Computed values

[r2SCAN meta-GGA] Zn3Hg2Te5 [R3m, No. 160]: ρ_calc = 6.569 g/cm^3, average nearest-neighbor distance = 2.685 angstrom, unit-cell edge length a = 4.446 angstrom, c = 54.73 angstrom, avg. NN distance at the Zn site (4 neighbors) = 2.681 angstrom
[r²SCAN+D3(BJ)] W2MoS3Se3 [Cm, No. 8]: cell volume per atom = 19.2 A^3/atom
[WC] TiIrAgGa [F-43m], on the lattice of TiIrCuGa: computed VBM–CBM gap = 0.00 eV
[MACE-MPA-0 (machine-learned potential)] Ru2AlNi [Pmm2, No. 25]: formation enthalpy = -0.21 eV per atom
[PET-OMat-S (machine-learned potential)] PtB (platinum monoboride) [P63/mmc, No. 194]: lowest zone-centre optic mode frequency (negative when imaginary) = 115.5 cm⁻¹
[r2SCAN meta-GGA] Pd3Se2 [R32, No. 155]: cell volume per atom = 18.9 A^3/atom
[DFT (PBEsol)] MgWS4 [P2/c, No. 13], biaxially strained by -3% in the (100) plane: cell volume per atom = 19.6 A^3/atom
[TPSS] post-perovskite magnesium metagermanate [Cmcm, No. 63]: computed VBM–CBM gap = 2.60 eV; vs lab value: MgGeO3 (Pbca): optical gap = 5.68 eV (polycrystal, 295 K, diffuse reflectance)
[PBEsol+SOC] CoNiAl2 [P4/mmm], on the lattice of CoNiZn2: electronic density of states near the Fermi level (within about 0.2 eV) = 0.343 states/eV per atom
[HSE06 hybrid DFT] CuAlF4 [I-4] (remark: doubtful: it relaxed to a cell whose proportions differ from the given one's by over 8%): cell volume per atom = 24.3 A^3/atom
[PET-MAD-S 1.6 (machine-learned potential)] KPt2P2 [I4/mmm, No. 139]: bulk elastic modulus = 36 GPa
[HSE06 hybrid DFT] Ag2CdZrS4 [I-42m], -0.5% biaxial strain in the (100) plane: computed VBM–CBM gap = 2.30 eV